First-principles data

[Boltzmann equation in r2SCAN+rVV10] monoclinic ZnSbO2Cl (space group P21/m, no. 11): share of the lattice thermal conductivity that is tunnelling between modes at 300 K by the Boltzmann equation in r2SCAN = 11.76 %, ratio of the best direction's lattice thermal conductivity to the worst's at 300 K by the Boltzmann equation in r2SCAN = 4.06, lattice thermal conductivity in its worst direction at 300 K by the Boltzmann equation in r2SCAN = 1.11 W/(m K), mean width of the phonons, as a share of their frequency, at 300 K by the Boltzmann equation in r2SCAN = 5.94 %, mean lattice thermal conductivity at 300 K by the Boltzmann equation in r2SCAN = 3.31 W/(m K)
[Boltzmann equation in r2SCAN+rVV10] orthorhombic ZrSnTe4 (space group Cmc21, no. 36): share of the lattice thermal conductivity that is tunnelling between modes at 300 K by the Boltzmann equation in r2SCAN = 1.91 %, lattice thermal conductivity in its worst direction at 300 K by the Boltzmann equation in r2SCAN = 0.83 W/(m K), mean width of the phonons, as a share of their frequency, at 300 K by the Boltzmann equation in r2SCAN = 1.70 %, mean lattice thermal conductivity in r2SCAN with dispersion forces at 300 K = 2.93 W/(m K)
[Boltzmann equation in r2SCAN] beta-NaFeO2-type MgSiN2: share of the lattice thermal conductivity that is tunnelling between modes at 300 K by the Boltzmann equation in r2SCAN = 0.53 %, ratio of the best direction's lattice thermal conductivity to the worst's at 300 K by the Boltzmann equation in r2SCAN = 1.13, lattice thermal conductivity in its worst direction at 300 K by the Boltzmann equation in r2SCAN = 53.65 W/(m K), mean width of the phonons, as a share of their frequency, in r2SCAN at 300 K = 0.4 %, mean lattice thermal conductivity in r2SCAN at 300 K = 58.3 W/(m K); vs experiment: thermal conductivity = 23 W/(m K) (polycrystal, 300 K)
[Boltzmann equation in r2SCAN] Zn2SiO4 (space group I-42d): share of the lattice thermal conductivity that is tunnelling between modes at 300 K by the Boltzmann equation in r2SCAN = 2.49 %, ratio of the best direction's lattice thermal conductivity to the worst's at 300 K by the Boltzmann equation in r2SCAN = 1.08, lattice thermal conductivity in its worst direction at 300 K by the Boltzmann equation in r2SCAN = 10.36 W/(m K), mean width of the phonons, as a share of their frequency, at 300 K by the Boltzmann equation in r2SCAN = 1.32 %, mean lattice thermal conductivity in r2SCAN at 300 K = 10.64 W/(m K)
[Boltzmann equation in r2SCAN] Ba3(BO3)P (space group P63/mmc): share of the lattice thermal conductivity that is tunnelling between modes at 300 K by the Boltzmann equation in r2SCAN = 8.66 %, ratio of the lattice thermal conductivity in r2SCAN at 300 K in the best direction to that in the worst = 1.2, lattice thermal conductivity in r2SCAN at 300 K in the worst direction = 1.53 W/(m K), mean width of the phonons, as a share of their frequency, in r2SCAN at 300 K = 4.3 %, mean lattice thermal conductivity at 300 K by the Boltzmann equation in r2SCAN = 1.73 W/(m K)
[Boltzmann equation in r2SCAN] rhombohedral HgGa4Sb4Te (space group R3m, no. 160): share of the lattice thermal conductivity that is tunnelling between modes at 300 K by the Boltzmann equation in r2SCAN = 2.63 %, ratio of the best direction's lattice thermal conductivity to the worst's at 300 K by the Boltzmann equation in r2SCAN = 3.71, lattice thermal conductivity in its worst direction at 300 K by the Boltzmann equation in r2SCAN = 1.30 W/(m K), mean width of the phonons, as a share of their frequency, at 300 K by the Boltzmann equation in r2SCAN = 2.28 %, mean lattice thermal conductivity at 300 K by the Boltzmann equation in r2SCAN = 3.64 W/(m K)
[Boltzmann equation in r2SCAN] orthorhombic Zn2GaO2N (space group Cmc21, no. 36): share of the lattice thermal conductivity that is tunnelling between modes at 300 K by the Boltzmann equation in r2SCAN = 0.66 %, ratio of the best direction's lattice thermal conductivity to the worst's at 300 K by the Boltzmann equation in r2SCAN = 1.21, lattice thermal conductivity in its worst direction at 300 K by the Boltzmann equation in r2SCAN = 33.18 W/(m K), mean width of the phonons, as a share of their frequency, at 300 K by the Boltzmann equation in r2SCAN = 1.01 %, mean lattice thermal conductivity at 300 K by the Boltzmann equation in r2SCAN = 36.92 W/(m K)
[Boltzmann equation in r2SCAN] tetragonal Sr2OTe (space group P4/nmm, no. 129): share of the lattice thermal conductivity that is tunnelling between modes at 300 K by the Boltzmann equation in r2SCAN = 3.63 %, ratio of the best direction's lattice thermal conductivity to the worst's at 300 K by the Boltzmann equation in r2SCAN = 1.47, lattice thermal conductivity in its worst direction at 300 K by the Boltzmann equation in r2SCAN = 3.01 W/(m K), mean width of the phonons, as a share of their frequency, at 300 K by the Boltzmann equation in r2SCAN = 2.11 %, mean lattice thermal conductivity in r2SCAN at 300 K = 3.96 W/(m K)
[Boltzmann equation in r2SCAN] chalcopyrite MgGeAs2: share of the lattice thermal conductivity that is tunnelling between modes at 300 K by the Boltzmann equation in r2SCAN = 0.96 %, ratio of the best direction's lattice thermal conductivity to the worst's at 300 K by the Boltzmann equation in r2SCAN = 1.12, lattice thermal conductivity in its worst direction at 300 K by the Boltzmann equation in r2SCAN = 15.27 W/(m K), mean width of the phonons, as a share of their frequency, at 300 K by the Boltzmann equation in r2SCAN = 0.60 %, mean lattice thermal conductivity in r2SCAN at 300 K = 15.9 W/(m K)
[Boltzmann equation in r2SCAN+rVV10] tetragonal Mg4Te3Se (space group P-4m2, no. 115): share of the lattice thermal conductivity that is tunnelling between modes at 300 K by the Boltzmann equation in r2SCAN = 0.72 %, ratio of the best direction's lattice thermal conductivity to the worst's at 300 K by the Boltzmann equation in r2SCAN = 1.24, lattice thermal conductivity in its worst direction at 300 K by the Boltzmann equation in r2SCAN = 8.70 W/(m K), mean width of the phonons, as a share of their frequency, at 300 K by the Boltzmann equation in r2SCAN = 0.78 %, mean lattice thermal conductivity at 300 K by the Boltzmann equation in r2SCAN = 10.09 W/(m K)
[Boltzmann equation in r2SCAN+rVV10] Al2GeTe (space group I-42d): share of the lattice thermal conductivity that is tunnelling between modes at 300 K by the Boltzmann equation in r2SCAN = 0.65 %, ratio of the best direction's lattice thermal conductivity to the worst's at 300 K by the Boltzmann equation in r2SCAN = 1.09, lattice thermal conductivity in its worst direction at 300 K by the Boltzmann equation in r2SCAN = 21.50 W/(m K), mean width of the phonons, as a share of their frequency, at 300 K by the Boltzmann equation in r2SCAN = 0.72 %, mean lattice thermal conductivity at 300 K by the Boltzmann equation in r2SCAN = 22.76 W/(m K)
[Boltzmann equation in r2SCAN] double perovskite Sr2AlTaO6 (space group Fm-3m, no. 225): share of the lattice thermal conductivity that is tunnelling between modes at 300 K by the Boltzmann equation in r2SCAN = 7.48 %, ratio of the best direction's lattice thermal conductivity to the worst's at 300 K by the Boltzmann equation in r2SCAN = 1.00, lattice thermal conductivity in its worst direction at 300 K by the Boltzmann equation in r2SCAN = 9.20 W/(m K), mean width of the phonons, as a share of their frequency, in r2SCAN at 300 K = 1.9 %, mean lattice thermal conductivity at 300 K by the Boltzmann equation in r2SCAN = 9.20 W/(m K)
[Boltzmann equation in r2SCAN] tetragonal MgZn3Te4 (space group I-42m, no. 121): share of the lattice thermal conductivity that is tunnelling between modes at 300 K by the Boltzmann equation in r2SCAN = 1.00 %, ratio of the best direction's lattice thermal conductivity to the worst's at 300 K by the Boltzmann equation in r2SCAN = 1.06, lattice thermal conductivity in its worst direction at 300 K by the Boltzmann equation in r2SCAN = 11.96 W/(m K), mean width of the phonons, as a share of their frequency, at 300 K by the Boltzmann equation in r2SCAN = 1.00 %, mean lattice thermal conductivity at 300 K by the Boltzmann equation in r2SCAN = 12.45 W/(m K)
[Boltzmann equation in r2SCAN] trigonal BiGeSbO6 (space group P312, no. 149): share of the lattice thermal conductivity that is tunnelling between modes at 300 K by the Boltzmann equation in r2SCAN = 4.18 %, ratio of the best direction's lattice thermal conductivity to the worst's at 300 K by the Boltzmann equation in r2SCAN = 1.45, lattice thermal conductivity in its worst direction at 300 K by the Boltzmann equation in r2SCAN = 4.83 W/(m K), mean width of the phonons, as a share of their frequency, at 300 K by the Boltzmann equation in r2SCAN = 1.40 %, mean lattice thermal conductivity in r2SCAN at 300 K = 6.27 W/(m K)
[Boltzmann equation in r2SCAN] monoclinic CaBi4O9 (space group P2/c, no. 13): share of the lattice thermal conductivity that is tunnelling between modes at 300 K by the Boltzmann equation in r2SCAN = 29.16 %, ratio of the best direction's lattice thermal conductivity to the worst's at 300 K by the Boltzmann equation in r2SCAN = 1.35, lattice thermal conductivity in its worst direction at 300 K by the Boltzmann equation in r2SCAN = 1.38 W/(m K), mean width of the phonons, as a share of their frequency, at 300 K by the Boltzmann equation in r2SCAN = 4.33 %, mean lattice thermal conductivity in r2SCAN at 300 K = 1.56 W/(m K)
[Boltzmann equation in r2SCAN+rVV10] monoclinic Sn(SO4)2 (space group C2/c, no. 15): share of the lattice thermal conductivity that is tunnelling between modes at 300 K by the Boltzmann equation in r2SCAN = 14.65 %, ratio of the best direction's lattice thermal conductivity to the worst's at 300 K by the Boltzmann equation in r2SCAN = 3.46, lattice thermal conductivity in its worst direction at 300 K by the Boltzmann equation in r2SCAN = 0.78 W/(m K), mean width of the phonons, as a share of their frequency, at 300 K by the Boltzmann equation in r2SCAN = 3.56 %, mean lattice thermal conductivity in r2SCAN with dispersion forces at 300 K = 1.47 W/(m K)
[Boltzmann equation in r2SCAN] monteponite (CdO): share of the lattice thermal conductivity that is tunnelling between modes at 300 K by the Boltzmann equation in r2SCAN = 1.86 %, mean width of the phonons, as a share of their frequency, in r2SCAN at 300 K = 5.6 %
[Boltzmann equation in r2SCAN+rVV10] tetragonal RbLiTe (space group P4/nmm, no. 129): share of the lattice thermal conductivity that is tunnelling between modes at 300 K by the Boltzmann equation in r2SCAN = 3.00 %, ratio of the best direction's lattice thermal conductivity to the worst's at 300 K by the Boltzmann equation in r2SCAN = 2.25, lattice thermal conductivity in its worst direction at 300 K by the Boltzmann equation in r2SCAN = 1.22 W/(m K), mean width of the phonons, as a share of their frequency, at 300 K by the Boltzmann equation in r2SCAN = 2.60 %, mean lattice thermal conductivity at 300 K by the Boltzmann equation in r2SCAN = 2.24 W/(m K)
[Boltzmann equation in r2SCAN] perovskite YScO3: share of the lattice thermal conductivity that is tunnelling between modes at 300 K by the Boltzmann equation in r2SCAN = 16.43 %, ratio of the best direction's lattice thermal conductivity to the worst's at 300 K by the Boltzmann equation in r2SCAN = 1.12, lattice thermal conductivity in its worst direction at 300 K by the Boltzmann equation in r2SCAN = 3.33 W/(m K), mean width of the phonons, as a share of their frequency, in r2SCAN at 300 K = 3.4 %, mean lattice thermal conductivity at 300 K by the Boltzmann equation in r2SCAN = 3.53 W/(m K); vs experiment: YScO3 (cubic sesquioxide, Ia-3): thermal conductivity = 4.1 W/(m K) (single crystal, undoped)
[Boltzmann equation in r2SCAN] ZnBe2Te3 (space group Cc): share of the lattice thermal conductivity that is tunnelling between modes at 300 K by the Boltzmann equation in r2SCAN = 0.58 %, ratio of the lattice thermal conductivity in r2SCAN at 300 K in the best direction to that in the worst = 1.16, lattice thermal conductivity in r2SCAN at 300 K in the worst direction = 16.06 W/(m K), mean width of the phonons, as a share of their frequency, in r2SCAN at 300 K = 0.5 %, mean lattice thermal conductivity at 300 K by the Boltzmann equation in r2SCAN = 17.47 W/(m K)
[Boltzmann equation in r2SCAN] trigonal BaSr2O3 (space group P-3m1, no. 164): share of the lattice thermal conductivity that is tunnelling between modes at 300 K by the Boltzmann equation in r2SCAN = 6.23 %, ratio of the best direction's lattice thermal conductivity to the worst's at 300 K by the Boltzmann equation in r2SCAN = 1.02, lattice thermal conductivity in its worst direction at 300 K by the Boltzmann equation in r2SCAN = 4.15 W/(m K), mean width of the phonons, as a share of their frequency, in r2SCAN at 300 K = 3.8 %, mean lattice thermal conductivity at 300 K by the Boltzmann equation in r2SCAN = 4.21 W/(m K)
[Boltzmann equation in r2SCAN] monoclinic Mg3TeSe2 (space group Cc, no. 9): share of the lattice thermal conductivity that is tunnelling between modes at 300 K by the Boltzmann equation in r2SCAN = 1.04 %, ratio of the best direction's lattice thermal conductivity to the worst's at 300 K by the Boltzmann equation in r2SCAN = 1.19, lattice thermal conductivity in its worst direction at 300 K by the Boltzmann equation in r2SCAN = 9.48 W/(m K), mean width of the phonons, as a share of their frequency, at 300 K by the Boltzmann equation in r2SCAN = 0.71 %, mean lattice thermal conductivity at 300 K by the Boltzmann equation in r2SCAN = 10.51 W/(m K), mean lattice thermal conductivity in r2SCAN at 300 K in grains of 20 nm = 2.44 W/(m K)
[Boltzmann equation in r2SCAN] orthorhombic Y3GaS2 (space group Immm, no. 71): share of the lattice thermal conductivity that is tunnelling between modes at 300 K by the Boltzmann equation in r2SCAN = 0.95 %, mean width of the phonons, as a share of their frequency, at 300 K by the Boltzmann equation in r2SCAN = 0.79 %
[Boltzmann equation in r2SCAN] monoclinic Sr2(CN2)Cl2 (space group C2/m, no. 12): share of the lattice thermal conductivity that is tunnelling between modes at 300 K by the Boltzmann equation in r2SCAN = 3.33 %, ratio of the best direction's lattice thermal conductivity to the worst's at 300 K by the Boltzmann equation in r2SCAN = 1.41, lattice thermal conductivity in its worst direction at 300 K by the Boltzmann equation in r2SCAN = 3.39 W/(m K), mean width of the phonons, as a share of their frequency, at 300 K by the Boltzmann equation in r2SCAN = 1.90 %, mean lattice thermal conductivity in r2SCAN at 300 K = 4.19 W/(m K)